cubic LaTiO$_{3}$ | PBEsol | formation enthalpy -3.33 eV/atom
orthorhombic Hf$_{2}$TiN$_{3}$ (space group Immm), (010)-plane biaxial strain: -1.5% | PBEsol | D(E) averaged from about 0.2 eV below to about 0.2 eV above E$_{F}$ 0.358 states/eV per atom | total energy per atom referenced to zero strain 10.78 meV per atom | ⟨σ$_{∥}$⟩ (tension positive) -10.98 GPa
cubic MnLi$_{2}$Sn (space group Fm-3m) | PBE | theoretical density 4.676 g/cm^3 | mean distance to the closest neighbouring atom 2.786 Å | unit-cell parameter a 6.434 Å | average distance from the Mn site to its 8 nearest neighbors 2.786 Å
ZrSnS4, sheet, on the lattice of ZrSnSe4 | LDA | E$_{vac}$ − E$_{CBM}$ 6.59 eV
cubic Ba$_{2}$BiTaO$_{6}$ (space group Fm-3m) | PBE | computed E$_{gap}$ 2.73 eV [measured: Ba2BiTaO6 (R-3): band gap 3.2 eV (film, 40 nm, optical absorption)]
tetragonal MgCdGe$_{2}$P$_{4}$ (space group I-4), (001)-plane biaxial strain: +2.4% | vdW-DF | reciprocal of the direction-averaged inverse hole effective mass 0.247 m_e
rhombohedral MgCdZn$_{3}$O$_{5}$ (space group R3m) | SevenNet-l3i5+D3(BJ) (machine-learned potential) (remark: without LO-TO splitting) | top zone-centre optical mode 598 1/cm
Mn2Ir2SnSi (space group Pmn21), +2% biaxial strain in the (001) plane | PBE | D(E) averaged from about 0.4 eV below to about 0.4 eV above E$_{F}$ 0.500 states/eV per atom | spin polarisation near the Fermi level -13.56 % | highest spin moment of any atom 3.639 μ_B | total energy per atom referenced to zero strain 3.891 meV per atom | ⟨σ$_{∥}$⟩ (tension positive) 1.941 GPa
TaMoN2 (space group P-3m1) | MACE-MPA-0 (machine-learned potential) | B$_{0}$ 378 GPa
orthorhombic Co$_{7}$Ni (space group Pmm2), (001)-plane biaxial strain: -0.75% | PBEsol | magnetization M 1.45 Bohr magnetons per atom
orthorhombic Ti$_{5}$Nb (space group Pmmm) | PBE | mean atomic volume 17.5 Å³/atom
W3MoTe8 (space group Pm), at 8 GPa | PBE+D3(BJ) | computed E$_{gap}$ 0.00 eV